First-principles data

Formula & Symmetry & Functional & Result & expt. \\
\hline
LaNi2P2 & I4/mmm & PBEsol & theoretical density 7.089 g cm⁻³; average distance from each atom to its closest neighbor 2.439 Å; cell parameter a 3.961 Å; lattice parameter c 9.502 Å; average distance from the La site to its 16 nearest neighbors 3.078 Å & a = 4.014, c = 9.647 Å (room-temperature powder XRD) \\
CuAg2SnSe4 & I-4 & PBEsol & theoretical density 5.995 g cm⁻³; average distance from each atom to its closest neighbor 2.444 Å; cell parameter a 5.875 Å; lattice parameter c 11.46 Å; average distance from the Cu site to its 4 nearest neighbors 2.362 Å & - \\